formula & space group & case & functional & result & experiment \\
\hline
tetragonal LiCdInP$_2$ & P$\bar{4}$m2, No. 115 & - & r²SCAN & magnetic moment 0.0 μB per atom & - \\
Y2InSbO7 & Imma & - & r²SCAN & volume 13 Å³ per atom & - \\
MgGa2O4 & P4122 & - & GW (G0W0 from r2SCAN) & computed band gap 5.7 eV & - \\
monoclinic Mg$_2$ZnS$_3$ & Cc, No. 9 & - & r²SCAN & formation energy -1.4 eV per atom & - \\
trigonal Cd$_5$P$_2$I$_4$ & P31m, No. 157 & - & r2SCAN+rVV10 & bulk modulus 24 GPa & - \\
orthorhombic CaDyLuTa$_2$WN$_6$(001) slab & C222$_1$, No. 20 & - & r²SCAN & surface energy 2.5 J/m² & - \\
Mn2Si & P-62m & - & r²SCAN & energy above competing phases 29 meV/atom; states at Fermi level 0.35 per eV per atom & - \\
monoclinic Tl$_2$CuCdScTe$_4$ & C2/m, No. 12 & - & AMSET without the carriers' screening of phonons (r2SCAN's bands fitted to HSE06's, with spin-orbit coupling) & mobility of holes at 600 K by AMSET 7 cm²/(V s); peak power factor with holes at 600 K by AMSET 6.1 μW/(cm K²); Seebeck coefficient with 10¹⁹ holes per cm³ at 600 K by AMSET 415 μV/K; peak figure of merit with holes at 600 K for an assumed lattice 0.29; mobility of holes at 600 K by AMSET along the second-best axis 5 cm²/(V s); rate at which polar phonons scatter holes in the pure crystal at 600 K 291.2 per ps & - \\
orthorhombic Cs$_2$ZnSnTe$_4$ & Fddd, No. 70 & - & r2SCAN+rVV10 & bulk modulus 14 GPa & - \\
trigonal ScZr$_2$N$_3$ & P$\bar{3}$m1, No. 164 & - & r²SCAN & shear modulus 169 GPa; Young's modulus 412 GPa & - \\
tetragonal Sr$_4$Ca$_2$V$_5$MoO$_{18}$ & P4/mmm, No. 123 & - & r²SCAN & contrast of the reflectance between polarisations at 633 nm 37 points; mean ε2 of the transitions between bands from 800 to 2500 nm 6.5; mean absorption of a small sphere in water from 700 to 1350 nm 26.9 μm² per μm³; mean absorption of a small sphere in water from 400 to 700 nm 6.9 μm² per μm³ & - \\
hexagonal Au$_3$Hg & P6$_3$/mmc, No. 194 & - & r²SCAN & density 17.90 g/cm³; energy above competing phases 50 meV/atom; cohesive energy 2.62 eV/atom; states at Fermi level 0.26 per eV per atom & - \\
monoclinic Ba$_2$LaNbO$_6$ & C2/m, No. 12 & - & r2SCANh & volume 16 Å³ per atom & volume = 15.61 Å³/atom (300 K, diffraction) \\
cubic Mg$_2$RhAg & Fm$\bar{3}$m, No. 225 & - & GGA-PBEsol & density 6.78 g/cm³; states at Fermi level 0.39 per eV per atom & - \\
cubic TiTa$_6$MnFe$_8$Sb$_8$ & F$\bar{4}$3m, No. 216 & double counting: fixed, bands: r2scan, kelvin: 600 & r2SCAN+DMFT at 600 K with a fixed double counting & resistivity's change with a tenth of the assumed scattering rate 71 % & - \\
rhombohedral Sc$_3$AlO$_6$ & R$\bar{3}$, No. 148 & - & r²SCAN & density 3.90 g/cm³; energy above competing phases -1 meV/atom; cohesive energy 6.99 eV/atom & - \\
monoclinic Ca$_2$SmTaO$_6$ & P2$_1$, No. 4 & - & r²SCAN & volume 13 Å³ per atom & - \\
ZnCo2O4 & P2/m & - & r²SCAN & lattice thermal conductivity along a at 300 K by the Boltzmann equation in r2SCAN 12.24 W/(m K); lattice thermal conductivity along b at 300 K by the Boltzmann equation in r2SCAN 16.41 W/(m K); lattice thermal conductivity along c at 300 K by the Boltzmann equation in r2SCAN 5.19 W/(m K); free path beyond which half of the heat is carried at 300 K by the Boltzmann equation in r2SCAN 8.2 nm; mean lattice thermal conductivity with one isotope of each element at 300 K by the Boltzmann equation in r2SCAN 11.01 W/(m K); share of the heat-carrying phonons' scattering that is by four-phonon collisions at 300 K by the Boltzmann equation in r2SCAN 17.7 % & - \\
Li2Y2MgHfZr3N8 & P1 & - & r²SCAN & density 5.74 g/cm³; energy above competing phases 149 meV/atom; cohesive energy 5.97 eV/atom; states at Fermi level 0.03 per eV per atom & - \\
monoclinic In$_2$TiSe$_5$ & C2/m, No. 12 & - & r²SCAN & formation energy -0.8 eV per atom & - \\
D03 Ta$_3$W & Fm$\bar{3}$m, No. 225 & - & r²SCAN & density 17.36 g/cm³; energy above competing phases 24 meV/atom; cohesive energy 8.00 eV/atom; states at Fermi level 0.98 per eV per atom & - \\
CsKI2 & P4/mmm & gap: G0W0 & the Bethe-Salpeter equation (on r2SCAN's bands) & binding energy of the lowest singlet exciton by the Bethe-Salpeter equation 0.769 eV; height of the first bright exciton above the lowest singlet 0.000 meV; separation of the lowest singlet from the first that isn't dark 0.000 meV; total oscillator strength of the first bright exciton 1.91 per nm³; best-polarised oscillator strength of the first bright exciton 5.7 per nm³; height of the lowest singlet exciton above the lowest triplet 163.2 meV & - \\
orthorhombic Si$_{10}$C$_9$ & C222, No. 21 & - & r²SCAN & density 3.12 g/cm³; energy above competing phases 46 meV/atom; cohesive energy 6.30 eV/atom & - \\
tetragonal ZrNb$_2$C$_3$ & I4/mmm, No. 139 & - & r²SCAN & energy above competing phases 34 meV/atom; states at Fermi level 0.32 per eV per atom & - \\